Computed values

1. orthorhombic RbO (Immm): DFT-PBE electron effective mass 0.69 electron masses
2. orthorhombic Ta$_{3}$Nb$_{3}$Al$_{4}$ (Amm2): MACE-MPA-0 (machine-learned potential) lowest optical phonon at the zone centre (negative if imaginary) 77.96 cm⁻¹
3. β-Fe$_{2}$PO$_{5}$ (I4$_{1}$/amd), -0.8% uniaxial strain parallel to [001]: DFT-PBEsol volume 11.1 Å³ per atom; vs experiment: unstrained Fe2PO5 (I41/amd): volume 11.08 Å³/atom (293 K, diffraction)
4. rhombohedral SnSi$_{4}$ (R3m): DFT-PBEsol (remark: without LO-TO splitting) highest zone-center phonon 478 cm⁻¹
5. trigonal PtSeTe (P3m1), at 1 GPa: PBE+D3(BJ) density of states within about 0.2 eV of the Fermi level 0.338 states/eV per atom, mean Fermi velocity 5.273 10⁵ m/s
6. rhombohedral B$_{7}$P$_{3}$Sb$_{4}$ (R3m): DFT-PBEsol density 5.130 g/cm³, mean distance to the nearest neighbour 2.068 Å, lattice constant a 3.497 Å, lattice constant c 60.11 Å, mean distance from the B site to its 4 nearest neighbours 2.146 Å
7. anatase-type zirconium dioxide (I4$_{1}$/amd): hybrid DFT (HSE06) calculated band gap 5.54 eV; vs experiment: ZrO2 (phase not stated): band gap 5.8 eV (gate oxide)
8. orthorhombic ScCuOTe (Pmm2): DFT-PBE bulk modulus 73 GPa
9. orthorhombic Sn$_{3}$MgO$_{4}$ (Amm2), (001) plane strained biaxially by +1.6%: PBE+D3(BJ) longest distance from O to its first shell of neighbours 2.264 Å, strain normal to the (001) plane -1.437 %
10. rhombohedral CaHfAs$_{2}$ (R$\bar{3}$m): SCAN calculated band gap 0.00 eV
11. monoclinic Hf$_{2}$VC$_{3}$ (C2/m), -2% uniaxial strain parallel to [010]: DFT-PBE volume 11.2 Å³ per atom
12. α-quartz beryllium fluoride: DFT-PBE calculated band gap 8.40 eV
13. cubic CaF$_{2}$ (calcium fluoride) (Fm$\bar{3}$m): DFT-PBEsol bulk modulus 87 GPa; vs experiment: bulk modulus 82.7 GPa (cubic, single crystal)
14. monoclinic Mo$_{4}$S$_{3}$Se$_{5}$ (Pm), -1% uniaxial strain parallel to [100]: PBE+D3(BJ) longest distance from S to its first shell of neighbours 2.404 Å, mean transverse strain 0.191 %
15. monoclinic GaAlB$_{2}$N$_{4}$ (Cm), (001) plane strained biaxially by -1.2%: PET-OMAD-S+D3(BJ) (machine-learned potential) volume 8.0 Å³ per atom
16. cubic SiSn (F$\bar{4}$3m): DFT (LDA) calculated smallest direct gap 1.148 eV
17. wurtzite SiGe (P63mc), -2.25% uniaxial strain along [1-100], other dimensions held: GFN1-xTB (tight binding) (remark: without LO-TO splitting) highest zone-center phonon 351 cm⁻¹; vs experiment: Si0.5Ge0.5 (diamond-type random alloy, Fd-3m): highest zone-centre phonon 490 cm⁻¹ (film, 300 K, Raman scattering)
18. monoclinic FeReS$_{4}$ (P2/m): DFT-PBEsol density 7.133 g/cm³, mean distance to the nearest neighbour 2.237 Å, lattice constant a 4.717 Å, lattice constant b 3.269 Å, lattice constant c 5.592 Å, β of the conventional cell 90.88 °
19. orthorhombic Ba$_{2}$TiSnO$_{6}$ (Amm2), +0.8% uniaxial strain parallel to [100]: optB88-vdW energy relative to the unstrained cell 0.534 meV/atom, uniaxial stress, positive in tension 1.492 GPa
20. tetragonal cuprous sulfide, +0.5% uniaxial strain parallel to [110]: DFT (LDA) calculated smallest direct gap 0.962 eV; vs experiment: Cu2S (γ (chalcocite), P21/c): smallest direct gap 1.7 eV (film, 300 K, transmission and reflection)
21. trigonal In$_{2}$GaAlN$_{4}$ (P3m1): GW (G0W0 from PBEsol) calculated smallest direct gap 1.124 eV
22. BaCaSn2O6 (P4/mmm), on the lattice of BaCaTi2O6: HSEsol calculated band gap 4.77 eV
23. trigonal MgCdZn$_{2}$O$_{4}$ (P3m1), (0001) plane strained biaxially by -1.5%: DFT-PBEsol strain normal to the (0001) plane 1.465 %
24. moissanite-6H (silicon carbide): DFT (LDA) formation energy -0.28 eV per atom; vs experiment: formation enthalpy -65.2 kJ/mol, or -0.338 eV/atom (6H, 298 K)
25. orthorhombic CoPtNi$_{2}$ (Cmmm): DFT (r2SCAN) density of states within about 0.2 eV of the Fermi level 0.820 states/eV per atom, mean Fermi velocity 3.392 10⁵ m/s, spin polarisation near the Fermi level -61.28 %, largest spin moment on one atom 2.067 μB
26. In3As2Sb (P3m1), +1.5% uniaxial strain along [11-20]: DFT-PBEsol energy relative to the unstrained cell 1.046 meV/atom, uniaxial stress, positive in tension 0.849 GPa
27. alpha-iron: DFT-PBEsol lattice constant a 2.799 Å, density 8.456 g/cm³, mean distance to the nearest neighbour 2.424 Å; vs experiment: a = 2.866 Å (α (bcc), 298 K), density 7.86 g/cm³ (pure)
28. trigonal Cd$_{3}$S$_{2}$Se (P3m1), (0001) plane strained biaxially by -3%: DFT-PBE volume 26.3 Å³ per atom
29. Ge2SeTe (Cm), +2.4% shear strain between [100] and [010]: HSE06@PBE (remark: doubtful: a label or description may not fit the structure that was computed) calculated smallest direct gap 0.945 eV
30. monoclinic Nb$_{2}$Re$_{2}$Se$_{7}$Te (Pm): PBE+D3(BJ) mean distance from the Nb site to its 6 nearest neighbours 2.584 Å
31. monoclinic Pb$_{2}$SnTiO$_{6}$ (P2$_{1}$/c), +3% biaxial (001) strain at constant perpendicular cell length: DFT-PBEsol calculated smallest direct gap 1.588 eV
32. orthorhombic AlIn$_{2}$N$_{3}$ (Cmcm): rev-vdW-DF2 (remark: doubtful) hole mass (harmonic mean over directions) 0.197 m_e